When Hf2ZrTiN4 (P2/m) (+1% biaxial strain in the (001) plane) is calculated with optB88-vdW, the D(E) averaged from about 0.2 eV below to about 0.2 eV above E<sub>F</sub> is 0.395 states/eV per atom.

We ran WC on Mo2RhNiAl4 (R-3m) (at 8 GPa) and found that its D(E) averaged from about 0.2 eV below to about 0.2 eV above E<sub>F</sub> is 1.064 states/eV per atom.

When PtCu4 (R-3m) (+1% biaxial strain in the (0001) plane) is calculated with r2SCAN, the D(E) averaged from about 0.2 eV below to about 0.2 eV above E<sub>F</sub> is 0.328 states/eV per atom, the E<sub>strained</sub> − E<sub>unstrained</sub> is 2.625 meV/atom and the average in-plane stress (tensile positive) is 3.380 GPa.

When HfZr<sub>2</sub>Al (Fm-3m, #225) is calculated with rSCAN, the D(E) averaged from about 0.2 eV below to about 0.2 eV above E<sub>F</sub> is 1.374 states/eV per atom and the average v<sub>F</sub> is 2.541 10⁵ m/s.

We ran vdW-DF-C09 on MgCdCo<sub>2</sub>O<sub>4</sub> (R3m, #160) and found that its D(E) averaged from about 0.2 eV below to about 0.2 eV above E<sub>F</sub> is 0.624 states/eV per atom, its DOS spin polarization near E<sub>F</sub> is -76.21 % and its max. atomic spin moment m<sub>s</sub> is 2.454 Bohr magnetons.

We ran PBE on GeSb<sub>2</sub>Se<sub>4</sub> (R-3m, #166) and found that its D(E) averaged from about 0.2 eV below to about 0.2 eV above E<sub>F</sub> is 0.237 states/eV per atom.

When TaTi2Si6 (C222) is calculated with r2SCAN, the D(E) averaged from about 0.2 eV below to about 0.2 eV above E<sub>F</sub> is 0.278 states/eV per atom.

We ran PBEsol on cubic Mn<sub>3</sub>Ga (Fm-3m, #225) (+4.5% strain along the [110] axis, no transverse cell relaxation) and found that its D(E) averaged from about 0.2 eV below to about 0.2 eV above E<sub>F</sub> is 0.957 states/eV per atom, its average v<sub>F</sub> is 1.565 10⁵ m/s, its max. atomic spin moment m<sub>s</sub> is 2.716 Bohr magnetons, its E<sub>strained</sub> − E<sub>unstrained</sub> is 19.07 meV/atom and its uniaxial stress σ (positive in tension) is 11.74 GPa. When unstrained Mn3Ga (I4/mmm) is measured, the ordered moment is 3 μB (powder, for Mn, neutron diffraction).

We ran vdW-DF-C09 on HfZrNbN<sub>3</sub> (Imm2, #44) and found that its D(E) averaged from about 0.2 eV below to about 0.2 eV above E<sub>F</sub> is 0.320 states/eV per atom.

We ran PW91 on TaHf<sub>2</sub>NbGe<sub>4</sub> (Pmmm, #47) and found that its D(E) averaged from about 0.2 eV below to about 0.2 eV above E<sub>F</sub> is 0.460 states/eV per atom.

When WTiO<sub>4</sub> (Cmmm, #65) (2 GPa) is calculated with r2SCAN, the D(E) averaged from about 0.2 eV below to about 0.2 eV above E<sub>F</sub> is 0.583 states/eV per atom.

We ran LDA (VWN) on Rh2Cu (I4/mcm) and found that its D(E) averaged from about 0.2 eV below to about 0.2 eV above E<sub>F</sub> is 2.115 states/eV per atom, its DOS spin polarization near E<sub>F</sub> is 6.50 % and its max. atomic spin moment m<sub>s</sub> is 0.218 Bohr magnetons.

When TaW<sub>2</sub> (Fmmm, #69) (uniaxially strained by +2.4% along [001]) is calculated with BLYP, the D(E) averaged from about 0.2 eV below to about 0.2 eV above E<sub>F</sub> is 0.447 states/eV per atom and the average v<sub>F</sub> is 8.241 10⁵ m/s.

We ran PBE on FeCoB<sub>2</sub> (P2<sub>1</sub>/m, #11) and found that its D(E) averaged from about 0.2 eV below to about 0.2 eV above E<sub>F</sub> is 0.651 states/eV per atom, its DOS spin polarization near E<sub>F</sub> is -66.58 % and its max. atomic spin moment m<sub>s</sub> is 1.098 Bohr magnetons.

When AuInS<sub>2</sub> (P3m1, #156) is calculated with LDA, the D(E) averaged from about 0.2 eV below to about 0.2 eV above E<sub>F</sub> is 0.193 states/eV per atom.

When dihafnium silicide (Hf<sub>2</sub>Si) (R-3m, #166) (lattice parameters set to Ti<sub>2</sub>Si values) is calculated with r²SCAN+rVV10, the D(E) averaged from about 0.2 eV below to about 0.2 eV above E<sub>F</sub> is 0.267 states/eV per atom.